Computed values

At the r2SCAN level, TaW2Ga [No. 40] (in the TaW2Sn lattice) shows a calculated electronic band gap of 0.00 eV.
According to PBEsol, LiAgC2N2 [No. 166] has an extinction coefficient κ (λ = 193 nm) of 0.533.
According to MS2, Zr4FeNiAs2 [No. 6] has a DOS near E_F (about ±0.2 eV) of 0.762 states/eV per atom.
According to HSE06, a sheet of AmOI (remark: doubtful) has an electron affinity of 4.60 eV.
According to SCAN, Rh4Co2In2BC [No. 139] has a magnetic moment of 0.26 Bohr magnetons per atom.
At the r2SCAN level, Co2PtTiSi2 [No. 115] (in the Co2PtNiSi2 lattice) shows a DOS near E_F (about ±0.2 eV) of 0.807 states/eV per atom.
According to MACE-MPA-0 (machine-learned potential), ordered NbCoSi0.5Ge0.5 [No. 115] (uniaxial strain ε = +2.4% along [001]) has a volume of 15.6 Å³/atom.
At the r2SCAN+rVV10 level, C14H24Ge2 [No. 12] shows a formation energy per atom of -0.07 eV/atom.
At the r2SCAN+D3(BJ) level, C4H4O2 [No. 4] (remark: doubtful) shows a harmonic mean of the directional hole effective masses of 2.990 m₀.
When unstrained YC2 (I4/mmm) is measured, the band gap is 0 eV (a metal, no gap). According to MN15-L, tetragonal yttrium dicarbide [No. 139] (shear strain of +5.4% between the [100] and [001] directions) has a calculated electronic band gap of 0.00 eV.
According to PBEsol, TiGeO4 [No. 82] ((001) in-plane biaxial strain of +1.5%, no out-of-plane cell relaxation) has an electron effective mass of 2.38 m₀.
At the LDA level, Ag2SnSTe2 [P3m1] shows a volume of 22.9 Å³/atom.